crystal; symmetry; system; experiment; method; result
Ge4SeS3; Pm-3m, #221; -; -; GGA-PBEsol; "ρ 4.925 g cm⁻³; mean nearest-neighbour distance 2.697 Å; cell parameter a 5.395 Å; ⟨d⟩ from the Ge site to its 6 NNs 2.697 Å"
orthorhombic perovskite HfSrO3; Pnma, #62; -; density = 7.6 g/cm³ (orthorhombic perovskite), a = 4.069 Å (perovskite, on the paper's own axes); GGA-PBEsol; "ρ 7.740 g cm⁻³; mean nearest-neighbour distance 2.162 Å; cell parameter a 5.780 Å; b-axis length 8.126 Å; length of lattice vector c 5.739 Å; shortest interatomic distance involving Hf 2.077 Å"
GeTiO4; P-421m; -; -; GGA-PBE; "ρ 4.988 g cm⁻³; mean nearest-neighbour distance 1.923 Å; cell parameter a 4.551 Å; length of lattice vector c 5.931 Å; ⟨d⟩ from the Ge site to its 6 NNs 1.927 Å"
Au9Ag2PdIn3; P3m1; -; -; GGA-PBE; "ρ 12.85 g cm⁻³; mean nearest-neighbour distance 2.770 Å; cell parameter a 4.609 Å; length of lattice vector c 17.14 Å; ⟨d⟩ from the Pd site to its 11 NNs 2.992 Å"
rock-salt AgCl; Fm-3m; -; density = 5.56 g/cm³ (cerargyrite, given as specific gravity), a = 5.556 Å (rock salt); GGA-PBEsol; "ρ 5.897 g cm⁻³; mean nearest-neighbour distance 2.722 Å; cell parameter a 5.445 Å; ⟨d⟩ from the Ag site to its 6 NNs 2.722 Å"
Pd3Rb2S4; Fddd, #70; -; -; GGA-PBE; "ρ 4.388 g cm⁻³; mean nearest-neighbour distance 2.644 Å; cell parameter a 6.220 Å; b-axis length 10.94 Å; length of lattice vector c 27.51 Å; ⟨d⟩ from the S site to its 3 NNs 2.367 Å"
Ca4NSbBr2; I-4m2, #119; -; -; GGA-PBEsol; "ρ 3.651 g cm⁻³; mean nearest-neighbour distance 2.691 Å; cell parameter a 5.801 Å; length of lattice vector c 12.32 Å; average distance from the Ca site to the atoms in its nearest-neighbour shell 2.813 Å"
MgO; Fm-3m, #225; -; density = 3.6 g/cm³ (periclase, cubic), a = 4.211 Å (fcc, 298 K); LDA; "ρ 3.713 g cm⁻³; mean nearest-neighbour distance 2.081 Å; cell parameter a 4.162 Å; ⟨d⟩ from the Mg site to its 6 NNs 2.081 Å"
Ge2BiSbTe5; P1, #1; P1-type order, 56% pairs of dissimilar atoms; -; GGA-PBEsol; "ρ 6.678 g cm⁻³; mean nearest-neighbour distance 2.851 Å; cell parameter a 7.392 Å; b-axis length 7.455 Å; length of lattice vector c 11.23 Å"
ScAlN2; Imma; -; -; GGA-PBEsol; "ρ 4.221 g cm⁻³; mean nearest-neighbour distance 2.109 Å; cell parameter a 6.076 Å; b-axis length 8.553 Å; length of lattice vector c 6.053 Å"
NaCl-type TbAs; -; +1% strain applied along the [110] axis; -; GGA-PBEsol; "ρ 8.091 g cm⁻³; mean nearest-neighbour distance 2.879 Å; shortest bond length from As to its first coordination sphere 2.879 Å; distance from arsenic to the furthest atom in its first coordination sphere 2.887 Å; ⟨ε⊥⟩ -0.257 %"
VMo3N2; C2/m; -; -; LDA; "ρ 9.008 g cm⁻³; mean nearest-neighbour distance 2.024 Å; cell parameter a 8.905 Å; b-axis length 4.171 Å; length of lattice vector c 8.201 Å; cell angle beta (conventional cell) 117.4 deg"
LuOF; R-3m, #166; -; a = 3.718, c = 18.52 Å (rhombohedral, hexagonal axes); GGA-PBEsol; "ρ 9.424 g cm⁻³; mean nearest-neighbour distance 2.269 Å; cell parameter a 3.716 Å; length of lattice vector c 18.56 Å; ⟨d⟩ from the Lu site to its 8 NNs 2.300 Å"
NbTaNa2O6; R-3, #148; -; -; GGA-PBEsol; "ρ 5.826 g cm⁻³; mean nearest-neighbour distance 2.063 Å; cell parameter a 5.496 Å; length of lattice vector c 13.59 Å; ⟨d⟩ from the Na site to its 3 NNs 2.403 Å"
La5Sb3; P6_3/mcm, #193; -; a = 9.42, c = 6.62 Å (D8_8); GGA-PBEsol; "ρ 6.967 g cm⁻³; mean nearest-neighbour distance 3.216 Å; cell parameter a 9.446 Å; length of lattice vector c 6.537 Å; ⟨d⟩ from the Sb site to its 11 NNs 3.462 Å"
VB2; P63/mmc; -; VB2 (hexagonal, P6/mmm): density = 5.1 g/cm³ (X-ray); GGA-PBEsol; "ρ 4.912 g cm⁻³; mean nearest-neighbour distance 1.868 Å; cell parameter a 2.921 Å; length of lattice vector c 13.28 Å; ⟨d⟩ from the V site to its 10 NNs 2.246 Å"
AlNiMnTa; F-43m, #216; -; -; GGA-PBE; "ρ 9.969 g cm⁻³; mean nearest-neighbour distance 2.591 Å; cell parameter a 5.984 Å; ⟨d⟩ from the Ni site to its 8 NNs 2.591 Å"
ZrSn2SiO6; Amm2, #38; -; -; r²SCAN; "ρ 5.628 g cm⁻³; mean nearest-neighbour distance 1.870 Å; cell parameter a 7.109 Å; b-axis length 5.907 Å; length of lattice vector c 6.363 Å; ⟨d⟩ from the Sn site to its 5 NNs 2.388 Å"
WSTe; P1, #1; -; -; PBE+D3(BJ); "ρ 8.860 g cm⁻³; mean nearest-neighbour distance 2.510 Å; cell parameter a 6.606 Å; b-axis length 6.632 Å; length of lattice vector c 7.752 Å"
InLaSb; I4_1md, #109; -; -; GGA-PBE; "ρ 6.574 g cm⁻³; mean nearest-neighbour distance 3.065 Å; cell parameter a 4.349 Å; length of lattice vector c 20.06 Å; ⟨d⟩ from the Sb site to its 7 NNs 3.175 Å"
Ca2SbTaO6; I4/m; -; -; GGA-PBE; "ρ 5.692 g cm⁻³; mean nearest-neighbour distance 2.117 Å; cell parameter a 5.780 Å; length of lattice vector c 8.361 Å; ⟨d⟩ from the Sb site to its 6 NNs 2.268 Å"
scheelite-type CaSeO4; -; -; density = 3.93 g/cm³ (tetragonal), a = 5.048, c = 11.664 Å (synchrotron X-ray powder diffraction); GGA-PBE; "ρ 3.903 g cm⁻³; mean nearest-neighbour distance 1.809 Å; cell parameter a 5.119 Å; length of lattice vector c 11.89 Å; ⟨d⟩ from the Se site to its 4 NNs 1.678 Å"
Sn5Si3; R3m; -; -; GGA-PBEsol; "ρ 4.880 g cm⁻³; mean nearest-neighbour distance 2.601 Å; cell parameter a 4.329 Å; length of lattice vector c 42.62 Å; ⟨d⟩ from the Sn site to its 4 NNs 2.679 Å"
ZnS; P3121; -; ZnS (phase not stated): density = 4.079 g/cm³ (300 K); GGA-PBE; "ρ 4.857 g cm⁻³; mean nearest-neighbour distance 2.505 Å; cell parameter a 3.611 Å; length of lattice vector c 8.849 Å; ⟨d⟩ from the Zn site to its 6 NNs 2.554 Å"
LaMg4RbAs4; P2/m, #10; -; -; GGA-PBEsol; "ρ 4.095 g cm⁻³; mean nearest-neighbour distance 2.749 Å; cell parameter a 7.410 Å; b-axis length 4.412 Å; length of lattice vector c 7.706 Å; cell angle beta (conventional cell) 90.62 deg"
Zn2NaKF6; Fm-3m, #225; -3% strain applied along the [001] axis; -; GGA-PBE; "ρ 3.756 g cm⁻³; mean nearest-neighbour distance 2.194 Å; shortest bond length from K to its first coordination sphere 2.866 Å; distance from potassium to the furthest atom in its first coordination sphere 2.922 Å; ⟨ε⊥⟩ 0.866 %"
Sc5AlN6; C2/m; -; -; GGA-PBEsol; "ρ 4.336 g cm⁻³; mean nearest-neighbour distance 2.174 Å; cell parameter a 13.61 Å; b-axis length 3.119 Å; length of lattice vector c 6.225 Å; cell angle beta (conventional cell) 103.2 deg"
GaRhLi2; F-43m, #216; -; a = 6.032 Å (diffraction); GGA-PBEsol; "ρ 5.885 g cm⁻³; mean nearest-neighbour distance 2.576 Å; cell parameter a 5.949 Å; ⟨d⟩ from the Rh site to its 8 NNs 2.576 Å"
Nb2SrPb3O9; P-3m1, #164; -; -; GGA-PBEsol; "ρ 7.373 g cm⁻³; mean nearest-neighbour distance 2.109 Å; cell parameter a 5.797 Å; length of lattice vector c 8.041 Å; average distance from the Pb site to the atoms in its nearest-neighbour shell 2.811 Å"
CuLiFBr; R3m, #160; -; -; GGA-PBE; "ρ 3.860 g cm⁻³; mean nearest-neighbour distance 2.179 Å; cell parameter a 3.702 Å; length of lattice vector c 18.42 Å; ⟨d⟩ from the F site to its 4 NNs 2.135 Å"
Ga2Zn; P4/mmm, #123; -; -; GGA-PBE; "ρ 6.197 g cm⁻³; mean nearest-neighbour distance 2.656 Å; cell parameter a 2.960 Å; length of lattice vector c 6.265 Å; ⟨d⟩ from the Zn site to its 12 NNs 2.843 Å"
SnGe2Sb2S6; R3m, #160; -; -; r2SCAN+rVV10; "ρ 4.507 g cm⁻³; mean nearest-neighbour distance 2.605 Å; cell parameter a 3.784 Å; length of lattice vector c 62.38 Å; average distance from the S site to the atoms in its nearest-neighbour shell 2.857 Å"